Computed values

[HSE06] Cu2BeSiTe4 [Pc]: calculated VBM–CBM gap = 1.4 eV
[HSE06] Na8Au2Te5Cl30 [P-1]: calculated VBM–CBM gap = 3.0 eV
[r²SCAN+rVV10] Ga2GeSe2 [P3m1]: formation enthalpy = -0.5 eV/atom
[a hybrid's calculation of manganese's light (HSE06 ΔSCF on r²SCAN+U's structure, scaled to measurement)] Pb2CdZnBr8 [I-4]: emission energy Eem of Mn²⁺ = 2.28 eV